Computed values

formula, space group, functional, cell volume per atom [Å^3/atom], experiment
NaInSnSe4, I-4, r2SCAN+rVV10, 31, -
LaRhPtGa2, P4/nmm, r2SCAN meta-GGA, 19, -
Sc2Bi, I4/mmm, r2SCAN meta-GGA, 25, -
SnBi2, C2/m, r2SCAN+rVV10, 32, -
MgGaAl, F-43m, r2SCAN meta-GGA, 20, -
ThRe4Si2, Pnnm, r2SCAN meta-GGA, 17, volume 16.65 Å³/atom (diffraction)
WNi3Pt12, P4/mmm, r2SCAN meta-GGA, 15, -
Fr2Na3H5, C2/m, r2SCAN meta-GGA, 23, -
Sc2NiAs2, P63mc, r2SCAN meta-GGA, 18, -
YMnCuSi2, I-4m2, r2SCAN meta-GGA, 16, -
Na2Sc2TcO6, C2/m, r2SCAN meta-GGA, 13, -
Gd3Mg3AuTl2, P-62m, r2SCAN meta-GGA, 25, -